Calculated properties

Crystal, Space group, Case, measured, Method, Theoretical smallest direct gap [eV]
Al₂AsSb, "P4̄m2, no. 115", at 1 GPa, -, DFT-PBEsol, 0.622
defect chalcopyrite ZnGa₂Se₄, -, -, "band gap 2.2 eV (defect chalcopyrite, 298 K, approximate)", HSE06@PBE, 2.419
diamond (C), -, +1.6% biaxial strain in the (001) plane, unstrained C (Fd-3m): smallest direct gap 7.3 eV (ultraviolet reflectance with Kramers-Kronig analysis), revPBE, 5.207
periclase (MgO), -, +1.12% shear strain between [001] and [110], "unstrained MgO (rock-salt, Fm-3m): band gap 7.8 eV (approximate)", HSE06@PBE, 6.425
ScGaN₂, "R3̄m, no. 166", at 16 GPa, -, HSE03, 4.049
zinc-blende BN, -, -1% biaxial strain in the (110) plane, "BN (hexagonal (layered), P63/mmc): smallest direct gap 6.42 eV (film, 300 K, photocurrent excitation spectroscopy)", GW (G0W0@PBE), 10.97
hexagonal Li₃P, -, +1% biaxial strain in the (0001) plane, -, DFT-PBEsol, 2.046
InAlSb₂, "P4̄m2, no. 115", -, -, WC, 0.451